We ran LDA on orthorhombic FeMo (Cmme) (+1% axial strain in the [100] direction) and found that its total magnetic moment per atom is 1.04 μB per atom.

When rhombohedral Al2O6SnSr (R32) is calculated with PBE, the ρ_calc is 5.493 g/cm^3, the ⟨d_NN⟩ is 1.983 Å, the lattice constant a is 5.317 Å, the unit-cell edge length c is 13.20 Å and the mean distance d_avg of the 6 nearest atoms from the Al site is 1.944 Å.

We ran LDA+U on trigonal Gd2O3 (P-3m1) (with the lattice vectors of La2O3) and found that its total magnetic moment per atom is 2.80 μB per atom.

When ε-FeSi is calculated with SevenNet-l3i5 (machine-learned potential), the bulk modulus B is 188 GPa. In experiments on it, the bulk modulus is 184.7 GPa (B20, powder, 300 K, X-ray diffraction in diamond anvil cell).

When monoclinic Ni4O7Sr (C2/c) is calculated with PBE+U, the volume per atom is 14.3 A^3/atom.

When tetragonal NbO8Rb3 (I-42m) is calculated with PBE (remark: doubtful), the direction-averaged hole mass m_h (harmonic mean) is 4.591 m_0.

When tetragonal CNTi4 (I-4m2) is calculated with PBEsol, the lattice constant a is 4.163 Å, the unit-cell edge length c is 8.810 Å, the ρ_calc is 4.731 g/cm^3, the ⟨d_NN⟩ is 2.059 Å, the smallest first-neighbour distance of titanium is 2.049 Å and the distance from titanium to the furthest atom in its first coordination sphere is 2.087 Å.

We ran PBE+SOC on Ge (remark: without LO-TO splitting) and found that its ω_max(Γ) is 263 1/cm. Experiment gives it a highest zone-centre phonon of 301 cm⁻¹ (Raman spectroscopy).